Computed values

SevenNet-l3i5 (machine-learned potential) run on Mg3GaSn4 (Pmmm) finished: volume = 24 Å³ per atom
AM05 run on Anh-B (Mg14Si5O24) finished: volume = 10 Å³ per atom; vs observed: volume 9.72 Å³/atom (diffraction)
PBEsol run on Cl6 In2 Na1 Y1 (R3) finished: volume = 29 Å³ per atom
PBEsol run on In2HfBr2I4 (C2/m), -1.5% biaxial strain in the (100) plane finished: hole mass (harmonic mean over directions) = 0.558 m_e, energy relative to the unstrained cell = 1.680 meV/atom, mean in-plane stress, positive in tension = -0.507 GPa
r2SCAN run on F6 Mn1 Na1 V1 (P312) finished: density = 3.417 g/cm³, mean distance to the nearest neighbour = 2.011 Å, lattice constant a = 5.398 Å, lattice constant c = 4.677 Å, mean distance from the Na site to its 6 nearest neighbours = 2.316 Å
PBEsol run on Li7 N24 Nb12 (P-1), lattice parameters set to Li7Nb12O24 values finished: density of states within about 0.4 eV of the Fermi level = 0.262 states/eV per atom, shear modulus (Hill average) = 40.22 GPa, Young's modulus (Hill average) = 109.0 GPa, Poisson's ratio (Hill average) = 0.355, longitudinal speed of sound in a polycrystal = 5.777 km/s, transverse speed of sound in a polycrystal = 2.735 km/s
HSE12s run on In4SnSb2Se (I-42m) finished: computed band gap = 0.2 eV
r2SCAN run on V5Te4 (I4/m), at 3 GPa (remark: doubtful) finished: computed band gap = 0.0 eV